First-principles data

TM run on Cs3 F4 Tl1 [R3m, rhombohedral] finished: me* = 0.67 m_e
DFT (r2SCAN) run on chalcopyrite CuGaS₂ [I4̄2d, tetragonal], -2% uniaxial strain along [110] finished: cell volume per atom = 18.4 Å³/atom; vs measured: unstrained CuGaS2 (I-42d): volume 18.72 Å³/atom (diffraction)
hybrid DFT (HSE06) run on MgZn3SeTe2S [Pm] finished: calculated Eg^dir = 1.300 eV, directionally averaged hole effective mass (harmonic mean) = 0.319 m_e
MS2 run on hcp Au [P6₃/mmc, hexagonal] finished: average DOS within approximately ±0.2 eV of the Fermi level = 0.294 states/eV per atom, mean carrier speed at the Fermi energy = 13.01 10⁵ m/s
PET-MAD-S 1.6 (machine-learned potential) run on Be4Si3CN8 [C2] finished: formation energy per atom = -1.07 eV/atom
optB88-vdW run on Au1 Br1 Cl1 I1 Na4 [P2/m, monoclinic] finished: formation energy per atom = -1.41 eV/atom
rVV10 run on Cl6 Cu2 Zr1 [R3̄, rhombohedral] finished: Hill-averaged shear modulus GH = 8.34 GPa, isotropic Young's modulus in the Voigt–Reuss–Hill (VRH) scheme = 22.11 GPa, elastic stiffness c11 = 41.38 GPa, elastic stiffness c12 = 21.33 GPa, elastic stiffness c13 = 8.82 GPa
DFT (PBEsol) run on In2Ga3AlN6 [P3m1] finished: cell volume per atom = 12.5 Å³/atom
DFT (PBEsol) run on ordered Sc₀.₄Al₀.₆N [Imm2, orthorhombic] finished: calculated energy gap = 2.69 eV
DFT (r2SCAN) run on Au2AgSn2 [P-3m1] finished: ρ_calc = 10.91 g/cm³, average nearest-neighbour interatomic distance = 2.791 angstrom, a = 4.680 angstrom, lattice parameter c = 5.931 angstrom, average distance from the Au site to its 8 nearest neighbors = 2.892 angstrom
PET-OMat-S (machine-learned potential) run on Ag1 Cu1 In2 Te4 [I4̄2m, tetragonal], -1% biaxial strain in the (001) plane finished: cell volume per atom = 32.8 Å³/atom
r²SCAN+D3(BJ) run on H2 I5 In1 [P1, triclinic] finished: directionally averaged hole effective mass (harmonic mean) = 0.900 m_e
SevenNet-0 (machine-learned potential) run on Co1 Fe1 Ta4 [I422, tetragonal], +4.5% shear strain between [110] and [001] finished: frequency of the lowest Γ-point optical mode (negative values denote imaginary frequencies) = 80.56 cm^-1
DFT-LDA run on NbAl5 [Amm2] finished: cell volume per atom = 15.9 Å³/atom
r²SCAN+rVV10 run on W2Re2TeSSe6 [Pm] finished: mean bond length at the S site for 3-fold coordination = 2.388 angstrom, mean bond length at the Te site for 3-fold coordination = 2.700 angstrom
DFT (r2SCAN) run on Cd2 Pt2 S1 Se3 [R3m, rhombohedral] finished: cell volume per atom = 19.8 Å³/atom
v2-sregTM run on Ga1 In1 O6 Sc2 [P3̄m1, trigonal] finished: calculated Eg^dir = 2.396 eV
DFT (PBEsol) run on Cd3 S2 Se1 [Cmc2₁, orthorhombic] finished: calculated Eg^dir = 0.900 eV
hybrid DFT (HSE06) run on Ba1 Ca1 O6 Sn1 Ti1 [F4̄3m, cubic] finished: cell volume per atom = 12.7 Å³/atom
DFT (r2SCAN) run on NaH₃N₃C₃O₃Cl [R3m, rhombohedral] finished: static εr = 4.1
hybrid DFT (HSE06) run on MgCdSe2 [P-4m2], -0.75% biaxial strain in the (100) plane finished: calculated energy gap = 2.36 eV
r²SCAN+SOC run on Ga1 Ir4 Mg1 Zn2 [P4/mmm, tetragonal] finished: formation energy per atom = -0.31 eV/atom
PBEsol+DMFT run on B1 Co2 Sc1 Si1 [Fmm2, orthorhombic] finished: largest long-lived d-shell local moment in the paramagnetic state = 0.064 μB, highest instantaneous on-site magnetic moment of the d electrons = 1.387 μB, QP mass enhancement = 1.176
DFT (PBEsol) run on Au1 Ga2 La3 [P4/mmm, tetragonal], -1.5% biaxial strain in the (001) plane finished: cell volume per atom = 25.4 Å³/atom
DFT (r2SCAN) run on GaAlAsSb [P3m1], -2.4% biaxial strain in the (0001) plane finished: a = 4.063 angstrom, lattice parameter c = 6.950 angstrom, ρ_calc = 4.903 g/cm³, average nearest-neighbour interatomic distance = 2.488 angstrom, smallest first-neighbour distance of antimony = 2.564 angstrom, longest Sb bond length in the first coordination shell = 2.676 angstrom
PET-OMAD-S (machine-learned potential) run on Ge2 V1 [Fddd, orthorhombic] (remark: without LO-TO splitting) finished: top zone-centre optical mode = 309 cm^-1
DFT (r2SCAN) run on C1 Si3 [C2/m, monoclinic] finished: frequency of the lowest Γ-point optical mode (negative values denote imaginary frequencies) = 122.2 cm^-1
hybrid DFT (HSE06) run on calcite LuBO3 [R-3c] finished: calculated energy gap = 6.98 eV
LDA+SOC run on Al2 In1 Mn1 [I4/mmm, tetragonal] finished: net magnetic moment μ = 0.51 Bohr magnetons per atom
PET-OMAD-S (machine-learned potential) run on Au2 Y1 [I4/mmm, tetragonal] finished: elastic stiffness c44 = 43.44 GPa, ν_VRH = 0.320, longitudinal wave velocity of the polycrystalline aggregate = 3.535 km s⁻¹, isotropic aggregate VS = 1.819 km s⁻¹, θD^el = 222.9 K
PET-MAD-S 1.6 (machine-learned potential) run on Ta2MoGa [P4/mmm] (remark: without LO-TO splitting) finished: top zone-centre optical mode = 222 cm^-1
DFT (PBEsol) run on Ga1 In1 P1 Sb1 [Pmn2₁, orthorhombic] finished: average DOS within approximately ±0.2 eV of the Fermi level = 0.046 states/eV per atom